Computed values

MoSnTe₄ in Cm, no. 8 was studied in LDA, where its ΔH_f equals -0.07 eV/atom.
MgIrP in P-6m2 was studied in r²SCAN, where its ΔH_f equals -0.59 eV/atom.
AgLaSb in P6₃/mmc, no. 194 was studied in HSE06, where its ΔH_f equals -0.89 eV/atom.
fluorite-type CuAl₂ was studied in GGA-PBEsol, where its aggregate compressional wave velocity V_P equals 6.599 km/s, its transverse sound velocity v_t of the polycrystalline aggregate equals 3.774 km/s and its θ_D^el equals 498.7 K. In the lab, CuAl2 (I4/mcm) shows a Debye temperature of 402 K (single crystal, from elastic constants, pulse-echo-overlap elastic constants at 4.2 K).
TlAlPAs in Cc was studied in HSE06, where its average of the 4 shortest interatomic distances from the Tl site equals 2.643 Å.
GaPd₆Nb in P4/mmm, no. 123 was studied in r²SCAN, where its volume per atom equals 15.0 Å³/atom.
Pb₅SSe₂Te₂ in R-3m, no. 166 was studied in r²SCAN, where its directionally averaged hole effective mass (harmonic mean) equals 0.157 m0.
GaAlSrGe₂O₈ in P3, no. 143 was studied in GGA-PBEsol (remark: doubtful: the cell and its end members may not have kept one structure), where its SrAl₂Ge₂O₈–SrGa₂Ge₂O₈ mixing energy (P-3 endmembers as reference) equals 1.313 meV atom⁻¹.
Al₃CuIr in I4mm, no. 107 was studied in HSE06, where its volume per atom equals 14.0 Å³/atom.
Sc₂CSb in P6₃/mmc, no. 194 was studied in SCAN (remark: doubtful: it includes the strain energy of another functional's geometry), where its ΔH_f equals -0.89 eV/atom.
Within PET-OMat-S (machine-learned potential), Al₂GaP₂N in Imm2, no. 44 is found to have a θ_D^el of 540.5 K.
Within LDA, ordered Ge₀.₂Si₀.₈C in P3m1, no. 156 is found to have a volume per atom of 10.5 Å³/atom.
Hg₂ZnCdSTe₃ in Amm2, no. 38 was studied in Stillinger-Weber (force field), where its transverse sound velocity v_t of the polycrystalline aggregate equals 1.662 km/s and its θ_D^el equals 178.4 K.
Within HSE12, CdS in R3m, no. 160 is found to have a calculated electronic band gap of 2.46 eV. Experiment gives CdS (P63mc) a band gap of 2.5 eV.
Al₂GaBN₄ in I-4, no. 82 was studied in PBEsol on HSE06 bands with spin–orbit coupling, where its directionally averaged electron mobility at room temperature equals 517.4 cm²/(V s), its μ_e,ab (300 K) equals 577.0 cm²/(V s), its c-axis electron mobility at room temperature equals 398.3 cm²/(V s), its electron mobility at room temperature averaged over directions in the strained plane equals 577.0 cm²/(V s), its 300 K electron mobility, perpendicular to the plane of strain equals 398.3 cm²/(V s) and its directionally averaged hole mobility at room temperature equals 74.13 cm²/(V s).
RuNbHfN₃ in P312, no. 149 was studied in BEEF-vdW, where its ΔH_f equals -0.66 eV/atom.
Within PET-OMat-S (machine-learned potential), Zn₂MgS₂Se in P3m1, no. 156 (ε_biax = +0.5% in the (0001) plane) is found to have a volume per atom of 22.5 Å³/atom.
RhLiS₂ in P-3m1, no. 164 was studied in r²SCAN, where its mass density equals 4.597 g cm⁻³, its average distance from each atom to its closest neighbor equals 2.452 Å, its unit-cell parameter a equals 3.562 Å, its lattice parameter c equals 5.718 Å and its average of the 8 shortest interatomic distances from the Li site equals 2.685 Å.
orthorhombic InS in Pnnm was studied in PBEsol+D3(BJ) (remark: doubtful: it relaxed to a cell whose proportions differ from the given one's by over 8%), where its volume per atom equals 21.7 Å³/atom. As measured, InS (Pnnm) has a volume of 23.29 Å³/atom (diffraction).
Within LDA, PtSrO₃ in Cmcm, no. 63 is found to have a volume per atom of 11.9 Å³/atom.
ordered Zr₀.₅Ti₁.₅N in Imma, no. 74 (pressurized to 4 GPa) was studied in GGA-PBEsol, where its density of states N(E) averaged over approximately E_F ± 0.4 eV equals 0.524 states/eV per atom.
NaKGe₂H₆ in Pm, no. 6 was studied in GGA-PBEsol, where its ε_s equals 11.1.
NiRuSi₂ in Cm, no. 8 was studied in HSE06, where its density of states N(E) averaged over approximately E_F ± 0.2 eV equals 0.203 states/eV per atom and its avg. Fermi velocity v_F equals 4.003 10⁵ m/s.
NiPd2Zn in Fm-3m was studied in r²SCAN, where its volume per atom equals 13.4 Å³/atom.